According to r²SCAN, a neutral missing Sb atom (VSb) in Tl3SbS3 (R3m) (28-atom cell, from the pure elements) has a defect formation energy of 3.57 eV.
According to TPSS, Nb3In (Pm-3n) has a density of states within about 0.4 eV of the Fermi level of 1.323 states/eV per atom.
At the GGA-PBEsol level, a Zn substitutional on Fe (ZnFe) (next to 8 Fe) in Fe-Co compound Fe7Co (Im-3m) (7.14% Zn) shows a spin polarisation near the Fermi level of -2.12 %, a net spin moment of the cell of 34.15 μB and a largest spin moment on one atom of 2.464 μB.
At the AM05 level, the (100) facet of Ti2CSi (P21/m) (14.0 Å film) shows a density of states within about 0.2 eV of the Fermi level of 0.636 states/eV per atom.
According to GGA-PBEsol, the (10-10) facet of alpha-titanium (20.1 Å film) has a surface energy of 2.22 J/m2. As measured, Ti (P63/mmc) has a mean surface energy of 1.7 J/m².
At the DFT-LDA level, neutral interstitial O (O_i) in WMoS3Se (P3m1) (24-atom cell, from the pure elements) (remark: doubtful: it includes the strain energy of another functional's geometry) shows a defect formation energy of 0.88 eV.
At the GGA-PBE level, the (10-10) facet of hexagonal cadmium telluride (16.2 Å film) shows an ionization energy of 5.29 eV. Experiment gives CdTe (F-43m) an ionisation energy of 5.78 eV.
At the GGA-PBEsol level, chromium niobium carbide (Cr5NbC6) (Pmmm) shows a density of 6.703 g/cm³, a mean distance to the nearest neighbour of 2.028 Å, a lattice constant a of 2.923 Å, a lattice constant b of 4.150 Å, a lattice constant c of 8.678 Å and a mean distance from Cr to its 6 nearest neighbours of 2.050 Å.
According to GGA-PBEsol, the (11-20) facet of magnesium zinc sulfide (Mg3ZnS4) (P-6m2) (4.2 Å film) has a surface energy of 0.50 J/m2.
At the GGA-PBEsol level, the Ag-Rh compound AgRh3 (Pm-3m) shows a highest zone-centre vibration of the computed cell of 230.1 cm⁻¹, a Drude plasma energy (mean over directions) of 6.160 eV, a resistivity times mean free path, ρλ (mean over directions) of 4.794 10⁻¹⁶ Ω m², an energy of mixing from Rh and Ag in the Fm-3m structure of 285.4 meV/atom, a shear modulus (Hill average) of 97.89 GPa and a Young's modulus (Hill average) of 258.1 GPa.
At the SevenNet-l3i5 (machine-learned potential) level, the Co-Al-Pb compound Co2AlPb2 (P-3m1) shows a shear modulus (Hill average) of 22.41 GPa, a Young's modulus (Hill average) of 57.33 GPa, an elastic constant C11 of 110.2 GPa, an elastic constant C12 of 34.39 GPa, an elastic constant C13 of 30.29 GPa and an elastic constant C33 of 37.85 GPa.
According to GGA-PBE, a neutral Pt-on-Bi antisite defect (PtBi) in half-Heusler lanthanum platinum bismuthide (24-atom cell) has a calculated gap between filled and empty levels of 0.000 eV.
According to Stillinger-Weber (force field), coloradoite (mercury telluride) has a volume of 33.7 Å³/atom. As measured, it has a volume of 33.50 Å³/atom (diffraction).
At the HSE06@PBE level, chalcopyrite silver gallium selenide (I-42d) shows a calculated widest gap near the Fermi level of 1.087 eV and a calculated gap between filled and empty levels of 1.087 eV. Measurements on it find a band gap of 1.8 eV (chalcopyrite, 298 K).
According to GGA-PBEsol, a neutral missing As atom (VAs) (site 2 of 5) in Ga3Al3As5Sb (P3m1) (48-atom cell) (remark: doubtful) has a net spin moment of the cell of 0.333 μB and a largest spin moment on one atom of 0.022 μB.
At the GGA-PBE level, Sn2GeSi (P3m1) shows a bulk modulus of 47 GPa.
At the GGA-PBEsol level, the (11-20) facet of hafnium vanadium nitride (HfVN2) (P-6m2) (7.4 Å film) shows a density of states within about 0.2 eV of the Fermi level of 0.675 states/eV per atom.
At the GGA-PBE level, a neutral S-on-Ta antisite (next to 6 Se) in TaNbSSe3 (P3m1) (36-atom cell, from the pure elements) (remark: doubtful: it includes the strain energy of another functional's geometry) shows a defect formation energy of 4.32 eV.
According to PET-OMat-S+D3(BJ) (machine-learned potential), InGa3AlP4As (Cm) has a volume of 21.6 Å³/atom.
At the HSE06@PBE level, the (010) facet of SnSiO4 (Cmmm) (9.8 Å film) shows an electron affinity of 5.45 eV.
At the MACE-MPA-0 (machine-learned potential) level, Bi substituting for Pb in PbTiO3 (Pm) (1 in 6) shows a substitution energy of 0.65 eV.
According to GGA-PBEsol, a N substitutional on O (NO) (next to 1 Sc and 2 Ta) in scandium tantalate (I-4m2) (1 in 20) has a net spin moment of the cell of 1 μB and a largest spin moment on one atom of 0.536 μB.
According to GGA-PBE, the (001) facet of Ni-Al compound Ni3Al4 (C2/m) (4.6 Å film) has a work function of 4.33 eV.
At the WC level, a neutral missing P atom (VP) in wurtzite gallium phosphide (P63mc) (36-atom cell, Ga-rich) (remark: doubtful: it includes the strain energy of another functional's geometry) shows a defect formation energy of 2.71 eV.